[r2SCAN] Fe5NiAs6 in C2/m: largest atomic magnetic moment = 2.62 Bohr magnetons, magnetic polarization J = 0.00 T, abs(P(E_F)) = 0.0 %, min(E_non-FM) − E_FM = -88.6 meV per magnetic atom
[HSE06] U3Sb2N2 in I4/mmm: largest atomic magnetic moment = 2.64 Bohr magnetons, magnetic polarization J = 0.47 T, min(E_non-FM) − E_FM = 57 meV per magnetic atom
[r²SCAN+U] Sr2FeWO6 in P2_1/c: largest atomic magnetic moment = 3.48 Bohr magnetons, magnetic polarization J = 0.00 T, min(E_non-FM) − E_FM = -5 meV per magnetic atom; vs measured: ordered moment 3.86 μB (for Fe, 10 K, neutron powder diffraction)
[r2SCAN] U2TiO6 in P2/c (remark: the magnetic order is undecided): largest atomic magnetic moment = 1.67 Bohr magnetons, magnetic polarization J = 0.41 T, min(E_non-FM) − E_FM = 1 meV per magnetic atom
[PBE] ScVO3 in Pnma: largest atomic magnetic moment = 1.44 Bohr magnetons, magnetic polarization J = 0.45 T, abs(P(E_F)) = 100 %, min(E_non-FM) − E_FM = 13 meV per magnetic atom
[PBE] Ca2EuNi3Si3 in P-62m: largest atomic magnetic moment = 6.62 Bohr magnetons, magnetic polarization J = 0.00 T, abs(P(E_F)) = 0.0 %, min(E_non-FM) − E_FM = -7 meV per magnetic atom
[r2SCAN] LiCo2Se2 in I4/mmm: largest atomic magnetic moment = 2.17 Bohr magnetons, magnetic polarization J = 0.00 T, abs(P(E_F)) = 0.0 %, min(E_non-FM) − E_FM = -14 meV per magnetic atom
[r²SCAN+rVV10] CrTiO3 in R-3: largest atomic magnetic moment = 2.35 Bohr magnetons, magnetic polarization J = 0.00 T